When Cs3BiBr6 (cesium bismuth bromide) (Fm-3m, cubic) is calculated with MACE-MPA-0+D3(BJ) (machine-learned potential), the volume is 47.2 Å³/atom.

We ran DFT (LDA) on rock-salt InAs (Fm-3m) (at 3 GPa) and found that its volume is 21.1 Å³/atom. Experiment gives InAs (F-43m) at ambient pressure a volume of 27.79 Å³/atom (diffraction).

We ran PET-OMat-S (machine-learned potential) on CaRuCoO6 (calcium ruthenium cobalt oxide) (P-31m, trigonal) and found that its volume is 12.3 Å³/atom.

We ran DFT-r2SCAN on MgGeAs2 (I-42d) and found that its volume is 24.7 Å³/atom.

We ran rev-vdW-DF2 on TiPt2S2Se4 (P-3m1, trigonal) and found that its volume is 20.6 Å³/atom.

When TiRh4Zn2Ge (P4/mmm) (-1% biaxial strain in the (001) plane) is calculated with DFT-r2SCAN, the volume is 13.5 Å³/atom.

When NiSb4Te7 (P-3m1, trigonal) (at 6 GPa) is calculated with rev-vdW-DF2, the volume is 26.6 Å³/atom.

We ran DFT-r2SCAN on ZrTi5S8 (zirconium titanium sulfide) (Cmmm, orthorhombic) and found that its volume is 17.1 Å³/atom.

We ran DFT-HSE06 on intermetallic Sc2Pd3Au4 (C2/m, monoclinic) and found that its volume is 16.9 Å³/atom.

When Cs2MgCdP2 (P-4m2) is calculated with PET-OMat-S (machine-learned potential), the volume is 30.5 Å³/atom.

We ran DFT (LDA) on Ca2MgO3 (Immm) and found that its volume is 12.0 Å³/atom.

When intermetallic La2Ni3 (P-3m1, trigonal) is calculated with MS-B86bl, the volume is 23.1 Å³/atom. In experiments on La2Ni3 (Cmce), the volume is 19.68 Å³/atom (diffraction).